At the hybrid DFT (HSE06) level, an Ag-on-Au substitution in AuLiC₂ (space group P-6m2) (1-in-12 replacement) shows a calculated maximum gap around the Fermi energy of 2.093 eV and a calculated energy of the lowest unoccupied state relative to the highest occupied state of 2.093 eV. At the hybrid DFT (HSE06) level, the neutral Au vacancy (site 2 of 2) in AuScO₃ (space group Cmmm) (cell size N_atoms = 30) shows a calculated maximum gap around the Fermi energy of 2.124 eV, a calculated energy of the lowest unoccupied state relative to the highest occupied state of 2.124 eV, a total spin moment per cell of 1 Bohr magnetons and a maximum local spin moment of 0.559 Bohr magnetons. According to hybrid DFT (HSE06), InBiAg₂S₄ (space group Pmn2₁) has a calculated maximum gap around the Fermi energy of 1.868 eV and a calculated energy of the lowest unoccupied state relative to the highest occupied state of 1.868 eV. According to HISS, N substituting for As (4-fold site) in AlB4P3As2 (space group R3m) (1 in 14) has a calculated maximum gap around the Fermi energy of 1.069 eV and a calculated energy of the lowest unoccupied state relative to the highest occupied state of 1.069 eV. At the hybrid DFT (HSE06) level, ordered In₀.₅Ga₀.₅AlO₃ (space group R3m) shows a calculated maximum gap around the Fermi energy of 4.120 eV and a calculated energy of the lowest unoccupied state relative to the highest occupied state of 4.120 eV. At the r²SCAN+rVV10 level, a Cd-on-Ag substitution in AgNCO (space group R-3) (8.33% Cd-doped) shows a calculated maximum gap around the Fermi energy of 1.784 eV and a calculated energy of the lowest unoccupied state relative to the highest occupied state of 0.361 eV. At the DSH level, a Rb-on-Cs substitution in NiCs₂P₂S₆ (space group P2₁/c) (1-in-8 replacement) shows a calculated maximum gap around the Fermi energy of 4.733 eV, a calculated energy of the lowest unoccupied state relative to the highest occupied state of 4.733 eV, a total spin moment per cell of 8 Bohr magnetons and a maximum local spin moment of 1.809 Bohr magnetons. According to hybrid DFT (HSE06), MgCd6ZnSe8 (space group P-42m) has a calculated maximum gap around the Fermi energy of 1.828 eV and a calculated energy of the lowest unoccupied state relative to the highest occupied state of 1.828 eV. At the LC-ωPBE+SOC level, an Al-on-Ga substitution (next to 4 Sb) in Ga₇P₂As₂Sb₃ (space group P1) (1-in-14 replacement) shows a calculated maximum gap around the Fermi energy of 5.143 eV and a calculated energy of the lowest unoccupied state relative to the highest occupied state of 5.143 eV. According to hybrid DFT (HSE06), a Se-on-Te substitution (next to 3 Pb and 3 Sn) in SnPb₃Te₄ (space group R-3m) (1-in-16 replacement) (remark: doubtful: the cells may differ in a second way, such as a distortion that only some of them made, so their differences needn't come from the stated change) has a calculated maximum gap around the Fermi energy of 0.893 eV and a calculated energy of the lowest unoccupied state relative to the highest occupied state of 0.893 eV. At the HSE12s level, an As-on-O substitution (site 8 of 8) in silica (space group C2/m) (1-in-24 replacement) shows a calculated maximum gap around the Fermi energy of 2.670 eV, a calculated energy of the lowest unoccupied state relative to the highest occupied state of 2.670 eV, a total spin moment per cell of 1 Bohr magnetons and a maximum local spin moment of 0.413 Bohr magnetons. Experiment gives SiO2 (P3221) an optical gap of 8.5 eV (the onset of absorption, not the exciton's peak, at 80 K, by optical absorption, on a single crystal). At the HSE12 level, VK₂Cl₃F (space group Immm) (remark: not the ground state) shows a calculated maximum gap around the Fermi energy of 4.028 eV, a calculated energy of the lowest unoccupied state relative to the highest occupied state of 4.028 eV and a maximum local spin moment of 2.412 Bohr magnetons. At the N12 level, TaBiBa₂O₆ (space group C2/m) shows a calculated maximum gap around the Fermi energy of 2.640 eV and a calculated energy of the lowest unoccupied state relative to the highest occupied state of 2.640 eV. Experimentally, TaBiBa2O6 (R-3) has a band gap of 3.2 eV (film, 40 nm, optical absorption). At the TASK level, a vanadium-on-Ti substitution in a sheet of titanium dibromide (25% V-doped) (remark: doubtful: the cells may be in different spin or electronic states, so their differences needn't come from the stated change) shows a calculated maximum gap around the Fermi energy of 0.486 eV and a calculated energy of the lowest unoccupied state relative to the highest occupied state of 0.486 eV. According to DFT (LDA), Cl substituting for S (next to 2 S) in NaTlS3 (space group Cm) (1 in 18) has a calculated maximum gap around the Fermi energy of 0.665 eV and a calculated energy of the lowest unoccupied state relative to the highest occupied state of 0.000 eV. According to HLE16, a Na-on-Rb substitution (8-fold site) in CdRb₄Cl₆ (space group R-3c) (1-in-16 replacement) has a calculated maximum gap around the Fermi energy of 5.358 eV and a calculated energy of the lowest unoccupied state relative to the highest occupied state of 5.358 eV.